First-principles data

[LDA] Fe3NiO4 in Pmmm, -2% biaxial strain in the (001) plane: largest spin moment on one atom = 3.619 μB
[PBE] hexagonal close-packed Ni, spins alternating (0001) planes: largest spin moment on one atom = 0.126 μB; vs measured: Ni (Fm-3m): ordered moment 0.6 μB (for Ni, reduced to saturation at 0 K)
[PBE+U] Mn2BO4 in P21/c, no. 14: largest spin moment on one atom = 4.600 μB
[HSE06] H12CuPbN2O6 in P-1, no. 2: largest spin moment on one atom = 0.703 μB
[PBE+U] Ca6V3FeO12 (calcium vanadium iron oxide) in R32, no. 155: largest spin moment on one atom = 3.730 μB
[r2SCAN] SrNiBO4 in Ccc2: largest spin moment on one atom = 1.850 μB
[LDA+U] CdMnTi2O6 in R3, +0.75% biaxial strain in the (0001) plane: largest spin moment on one atom = 4.570 μB
[PBEsol+U] MnO2 in P42nm, +1.5% biaxial strain in the (001) plane: largest spin moment on one atom = 2.995 μB; vs measured: unstrained MnO2 (rutile, P42/mnm): ordered moment 2.34 μB (for Mn, neutron scattering)